Compound	Symmetry	Method	Average volume per atom [Å³ per atom]	experimental value
GaIn4As4Sb	No. 44	SevenNet-l3i5 (machine-learned potential)	29.7	-
Sr2Si2S5O	No. 139	SevenNet-l3i5 (machine-learned potential)	18.8	-
AuPd2Sr4	No. 166	r2SCAN meta-GGA	30.3	-
Cd4OS3	No. 31	SevenNet-l3i5+D3(BJ) (machine-learned potential)	22.7	-
RuPrSi2	No. 11	DFT (PBEsol)	17.8	volume 18.32 Å³/atom (diffraction)
DyVO4	I41/amd	SevenNet-0 (machine-learned potential)	13.8	volume 13.42 Å³/atom (diffraction)
InAuY	No. 189	DFT (PBEsol)	22.2	volume 22.24 Å³/atom (diffraction)
NiTbMg	No. 63	SevenNet-0 (machine-learned potential)	21.0	-
In2Ti3ZrHf2	No. 69	BEEF-vdW	20.2	-
BeZn3SeS3	R3m	OFR2	18.7	-
NiPd2Co	No. 160	PET-OMat-S (machine-learned potential)	13.3	-
lanthanum scandate	No. 187	r2SCAN meta-GGA	18.6	LaScO3 (Pnma): volume 13.31 Å³/atom (diffraction)
BiTe2	No. 12	r²SCAN+rVV10	35.1	-
Tl2LiAgBr2Cl2	Pmm2	r2SCAN meta-GGA	28.3	-
Hf2Pt2InSb	I-42d	PET-OMat-S (machine-learned potential)	21.6	-
Ga4AlP3Sb2	Cm	PET-OMat-S (machine-learned potential)	24.1	-